PET-OMat-S (machine-learned potential) run on Fe1 Ge2 La1 Pd1 (space group F222), ε_biax = -1.6% in the (001) plane finished: volume = 19 Å³/atom
PBEsol run on pseudobrookite-type MgTi₂O₅ finished: volume = 11 Å³/atom; vs lab value: volume 11.37 Å³/atom (diffraction)
r²SCAN run on Bi1 Mn1 O5 V1 (space group P1̄) finished: net spin moment = 0.6 Bohr magnetons per atom
PBE+D3(BJ) run on Mo1 Te8 W3 (space group Pm), ε_biax = +1% in the (001) plane finished: density of states within about 0.4 eV of the Fermi energy = 0.324 states/eV per atom, E_strained − E_unstrained = 2.382 meV/atom, average in-plane stress (tensile positive) = 1.578 GPa
PBE+D3(BJ) run on S10 Sn3 Ti2 (space group C2/m), +0.75% uniaxial strain parallel to [010] finished: cell parameter a = 21.49 angstrom, cell parameter along the b axis = 3.585 angstrom, c lattice constant = 8.535 angstrom, D_calc = 4.059 g/cm3, average nearest-neighbor distance = 2.473 angstrom, minimum first-shell coordination distance d_min of S = 2.323 angstrom
PBE+U run on Co1 Dy5 Eu3 Ga3 (space group P6₃mc) finished: volume = 27 Å³/atom
HSE06 run on Mg3 S4 Zn1 (space group R3̄m), at 6 GPa finished: calculated lowest direct bandgap = 3.394 eV
MACE-MPA-0 (machine-learned potential) run on Ga1 In6 P7 (space group R3m) finished: polycrystalline shear modulus in the Voigt-Reuss-Hill approximation = 29.21 GPa, VRH Young's modulus = 76.68 GPa, stiffness matrix element C11 = 113.0 GPa, stiffness matrix element C12 = 48.33 GPa, stiffness matrix element C13 = 41.96 GPa, stiffness matrix element C33 = 122.8 GPa